| Formula | Space group | System | Functional | Remark | Result | expt. |
|---|---|---|---|---|---|---|
| Hf<sub>4</sub>S | #13 | (001) slab, 11.4 Å thick film | r2SCAN+rVV10 | - | calculated energy band gap 0.00 eV | - |
| Zr<sub>4</sub>CN<sub>3</sub> | #123 | S-on-C substitution (SC), 1 out of 4 | HSE06 | - | density of states within about 0.4 eV of the Fermi energy 0.249 states/eV per atom | - |
| TiHf<sub>2</sub>TaSe<sub>8</sub> | #12 | P-on-Se substitution (PSe) (next to 1 Hf and 2 Ta), 1 out of 24 | r2SCAN+D3(BJ) | - | substitution energy 0.97 eV | - |
| TiPt4Se8Te2 | P3m1 | - | TASK | - | density of states within about 0.4 eV of the Fermi energy 0.250 states/eV per atom; spin polarization around the Fermi energy 19.66 %; maximum spin magnetic moment on a single atom 0.151 Bohr magnetons | - |
| Rb<sub>2</sub>PdCl<sub>3</sub>I | #38 | - | PET-OMat-S (machine-learned potential) | - | bulk elastic modulus 10 GPa | - |
| vanadium diselenide (VSe<sub>2</sub>) | #194 | - | HSE12 | - | maximum spin magnetic moment on a single atom 1.728 Bohr magnetons | - |
| MgPd<sub>2</sub>Zn | #139 | neutral Mg-site vacancy (VMg), 32-atom simulation cell | HSE06 | - | density of states within about 0.4 eV of the Fermi energy 0.203 states/eV per atom | - |
| uranyl fluoride (UO<sub>2</sub>F<sub>2</sub>) | - | two-dimensional structure | SOGGA | - | IP 8.77 eV | - |
| CaRhGeSi<sub>2</sub> | #107 | (100) slab, 6.2 Å thick film | PBEsol | doubtful | density of states within about 0.2 eV of the Fermi energy 0.427 states/eV per atom | - |
| RbTe | #189 | - | HSE06 | - | volume per atom 48.5 Å3/atom | - |
| Ti<sub>2</sub>Co<sub>3</sub>Si | #194 | (10-10) slab, 4.1 Å thick film | HISS | - | E<sub>vac</sub> − E<sub>F</sub> 4.15 eV | - |
| In<sub>8</sub>P<sub>5</sub>Sb<sub>3</sub> | #8 | neutral Sb-on-P antisite defect (SbP) (site 1 of 5), 32-atom simulation cell | PBE0 | - | calculated largest E<sub>g</sub> near the Fermi energy 0.645 eV; calculated energy gap between occupied and unoccupied states 0.645 eV | - |
| CdHg<sub>3</sub>Zn<sub>4</sub>S<sub>8</sub> | #156 | Ga-on-Zn substitution (GaZn) (site 2 of 4), 1 out of 12 | r2SCAN | - | substitution energy 1.38 eV | - |
| Zr<sub>2</sub>TaSi<sub>2</sub> | #127 | (100) slab, 10.2 Å thick film | PET-OMAD-S (machine-learned potential) | - | γ<sub>surf</sub> 2.53 J/m2 | - |
| LiC<sub>2</sub>HO<sub>2</sub> | #2 | - | optB88-vdW | - | volume per atom 9.8 Å3/atom | volume = 9.79 Å³/atom (120 K, diffraction) |
| KTiS2 | R3m | (11-20) surface, 7.1 Å film | LDA | doubtful: it includes the strain energy of another functional's geometry | γ<sub>surf</sub> 0.50 J/m2 | - |
| Cr2AgS4 | C2/m | (001) surface, 10.5 Å film | PBEsol | - | density of states within about 0.2 eV of the Fermi energy 0.380 states/eV per atom; spin polarization around the Fermi energy -77.85 %; maximum spin magnetic moment on a single atom 2.083 Bohr magnetons | - |
| Ge6TeSe5 | Cm | neutral He interstitial, 36-atom cell, from the pure elements | PET-OMat-S (machine-learned potential) | - | formation energy E<sub>f</sub> 0.88 eV | - |
| TiBi2 | I4/mcm | (101) surface, 11.2 Å film | r2SCAN | - | density of states within about 0.2 eV of the Fermi energy 0.627 states/eV per atom | - |
| Ag<sub>2</sub>Cu<sub>2</sub>TeO<sub>6</sub> | #12 | (010) slab, 8.8 Å thick film | HSE06 | not the ground state | maximum spin magnetic moment on a single atom 0.738 Bohr magnetons | - |
| HfP<sub>2</sub>O<sub>6</sub>F<sub>2</sub> | #164 | - | MS2 | - | calculated energy band gap 5.23 eV | - |
| MgScNi | P4/mmm | (110) surface, 6.7 Å film | PBEsol | - | density of states within about 0.2 eV of the Fermi energy 0.700 states/eV per atom | - |
| barium triselenide (BaSe<sub>3</sub>) | #63 | (001) slab, 14.6 Å thick film | LDA | doubtful: it includes the strain energy of another functional's geometry | γ<sub>surf</sub> 0.32 J/m2 | - |
| ilmenite nickel titanate | #148 | - | r2SCAN | - | lattice parameter a 5.030 Å; unit-cell parameter c 13.73 Å; ρ 5.119 g/cm3; mean NN distance 1.906 Å; mean Ni–neighbor distance (6 nearest neighbors) 2.062 Å | a = 5.031, c = 13.788 Å (ilmenite, 298 K), density = 5 g/cm³ (hexagonal, 298 K) |
| Ni2CuAl | I4/mmm | (100) surface, 7.4 Å film | LDA | doubtful: it includes the strain energy of another functional's geometry | γ<sub>surf</sub> 2.43 J/m2 | - |
| V<sub>15</sub>Al | #221 | neutral vanadium-site vacancy (v<sub>V</sub>) (site 2 of 4), 32-atom supercell, V-rich conditions | PET-OMat-S (machine-learned potential) | - | formation energy E<sub>f</sub> 2.08 eV | - |
| Cs<sub>2</sub>Li<sub>3</sub>Br<sub>5</sub> | #12 | (010) slab, 8.7 Å thick film | SOGGA | - | calculated direct gap E<sub>g</sub>,dir 4.212 eV | - |
| Rb<sub>6</sub>Li<sub>2</sub>Ag<sub>4</sub>BiSb<sub>3</sub> | #8 | - | MACE-MPA-0 (machine-learned potential) | doubtful: it relaxed to a cell whose proportions differ from the given one's by over 8% | E<sub>f</sub> -0.32 eV atom⁻¹ | - |
| lanthanum diarsenide (LaAs<sub>2</sub>) | #14 | (010) slab, 10.2 Å thick film | PBEsol | - | γ<sub>surf</sub> 0.81 J/m2 | - |
| FrNaH<sub>2</sub> | #129 | (100) slab, 9.0 Å thick film | PBEsol | - | IP 3.62 eV | - |
| pyrite-type SiN<sub>2</sub> | - | Au-on-Si substitution (AuSi), 1 out of 8 | r2SCAN | - | lattice parameter a 4.522 Å; avg. dopant–NN distance (6 neighbors) 2.083 Å; relative change in volume per atom 5.579 % | - |
| Rh<sub>3</sub>Pd | #139 | - | LDA | - | density of states within about 0.2 eV of the Fermi energy 1.537 states/eV per atom; mean Fermi velocity ⟨v<sub>F</sub>⟩ 3.402 10⁵ m/s | - |